rhombohedral germanium telluride by B3LYP => theoretical band gap 1.31 eV [experimental value: optical gap 0.5 eV]
indium phosphide (InP), biaxially strained by +1.5% in the (111) plane, cell otherwise fixed by GW (G0W0 from PBE) => theoretical band gap 0.91 eV [experimental value: unstrained InP (zincblende, F-43m): band gap 1.34 eV (298 K, direct)]
rutile tin dioxide, Pnnm before geometry optimization by HSE06 hybrid DFT => theoretical band gap 2.73 eV [experimental value: band gap 3.5 eV (approximate)]
LuAuGe (space group No. 186) by DFT (PBE) => theoretical band gap 0.00 eV
SrMg2N2 (space group No. 164), biaxially strained by +1.6% in the (0001) plane by r2SCAN meta-GGA => theoretical band gap 2.30 eV
half-Heusler ScNiSb, [001] axis strained uniaxially by -1.2% by HSE06 hybrid DFT => theoretical band gap 0.33 eV [experimental value: unstrained ScNiSb (F-43m): band gap 0.38 eV (Arrhenius fit of resistivity)]
beta-cristobalite silica (space group No. 122), biaxially strained by -1.5% in the (110) plane by HSE06@PBE => theoretical band gap 7.84 eV [experimental value: unstrained SiO2 (amorphous, fused silica): band gap 9.0 eV (298 K)]
MoVN2 (space group No. 187) by DFT-LDA => theoretical band gap 0.00 eV